compound & symmetry & case & theory & remark & result & measured \\
\hline
NiCo$_2$Si$_6$ & I4/mmm & (100)-oriented surface, 5.6 Å thick film & DFT (LDA) & - & electronic density of states near the Fermi level (within about 0.2 eV) 0.432 states/eV per atom & - \\
Na2Te & Fm-3m & - & DFT-PBE & - & lattice constant a 7.321 Å; density 2.938 g/cc; mean nearest-neighbour (NN) spacing 3.170 Å; minimum distance between any two atoms 3.170 Å & a = 7.314 Å (antifluorite), density = 2.9 g/cm³ \\
YbSi & Cmcm & (001) surface, 11.5 Å film & DFT-r2SCAN & - & workfunction 3.48 eV & - \\
ordered Ta$_{0.5}$Nb$_{0.5}$Sb & Imm2 & (100)-oriented surface, 3.7 Å thick film & DFT-PBEsol & - & theoretical band gap 0.00 eV & - \\
orthorhombic GeSe & - & - & PET-OMAD-S (machine-learned potential) & doubtful: it includes the strain energy of another functional's geometry & formation enthalpy -0.23 eV per atom & formation enthalpy = -50.3 kJ/mol (298.15 K) \\
Ti & P6/mmm & (10$\bar{1}$0)-oriented surface, 12.9 Å thick film & DFT-r2SCAN & - & electronic density of states near the Fermi level (within about 0.2 eV) 1.185 states/eV per atom & - \\
Ni$_2$CuO$_4$ & Fd$\bar{3}$m & neutral Ni-site vacancy (VNi), 28 atoms/cell & DFT-PBEsol & doubtful & spin polarization near E$_F$ -7.13 %; net μ$_{spin}$ per cell 0.589 Bohr magnetons & - \\
ZnSiN2 & P3m1 & (11-20) surface, 6.1 Å film & DFT-PBEsol & - & IP 5.44 eV & - \\
RuSrBaO$_4$ & I4mm & (100)-oriented surface, 5.8 Å thick film & DFT-PBEsol & - & electronic density of states near the Fermi level (within about 0.2 eV) 1.022 states/eV per atom & - \\
MgZnO2 & R3m & (11-20) surface, 4.9 Å film & DFT-PBE & - & mean nearest-neighbour (NN) spacing 1.905 Å; vertical distance between the film's topmost and bottommost nuclei 3.273 Å; minimum distance between any two atoms 1.864 Å & - \\
TaRb$_2$CsO$_8$ & I$\bar{4}$2m & - & DFT-r2SCAN & - & polycrystalline transverse sound velocity 1.721 km/s; θ$_D$ from the mean sound velocity 220.1 K & - \\
ordered Ge$_{0.5}$Si$_{2.5}$N$_4$ & Pm & neutral interstitial Kr ($\mathrm{Kr_{i}}$), 28-atom cell, μ$_i$ = μ$_i$(pure element) & revTPSS & doubtful: it includes the strain energy of another functional's geometry & defect formation energy 4.56 eV & - \\
NiMoP2 & P63/mmc & (11-20) surface, 8.3 Å film & DFT-r2SCAN & - & electronic density of states near the Fermi level (within about 0.2 eV) 0.525 states/eV per atom & - \\
ordered Mg$_{0.5}$Cd$_{0.5}$I$_2$ & P2$_1$/m & - & revPBE+D3 & - & electron effective mass m* 0.34 m0 & - \\
Sc$_2$GaInO$_6$ & R3 & - & SevenNet-l3i5 (machine-learned potential) & - & incompressibility 172 GPa & - \\
monoclinic GeP & C2/m & sheet, 1 layer & PBE0@PBE & - & theoretical band gap 3.07 eV & bulk GeP (C2/m): band gap = 0.9 eV \\